Computed values

r²SCAN run on Re4Si7 (Cm) finished: unit cell dimension a = 23.149 angstrom, b lattice parameter = 3.141 angstrom, lattice parameter c = 8.287 angstrom, lattice parameter β = 92.82 degrees
AM05 run on eta-AuSn4 (Ccce) finished: average volume per atom = 24.9 Å^3/atom [lab value: AuSn4 (Aea2): volume = 24.84 Å³/atom (diffraction)]
vdW-DF-cx run on CRe2 (P6_3/mmc) finished: K0 = 424 GPa [lab value: bulk modulus = 375 GPa (single crystal, single-crystal XRD under compression)]
revPBE run on SiU3 (I4/mcm) finished: U spin moment = 0.00 μ_B
PBE0 run on Ag2I4MoO14 (C2/c), based on the r2SCAN crystal structure finished: theoretical band-gap energy = 3.94 eV
r²SCAN with independent particles and HSE06's gap, where absorption reaches 1 per μm run on spinel CdCr2Se4 (Fd-3m), based on the r2SCAN crystal structure (remark: by direct transitions alone, 0.70 eV above the indirect gap) finished: theoretical optical energy gap = 1.96 eV [lab value: band gap = 1.16 eV (20 K)]
r²SCAN+D4 run on pyrochlore O7Ti2Y2 (remark: the highest of several) finished: LO phonon frequency at Γ = 737 cm⁻¹
vdW-DF-cx run on MnP-type PdGe (Pnma) finished: unit cell dimension a = 5.768 angstrom, b lattice parameter = 3.549 angstrom, lattice parameter c = 6.224 angstrom [lab value: a = 5.782, b = 3.481, c = 6.259 Å (on the paper's own axes)]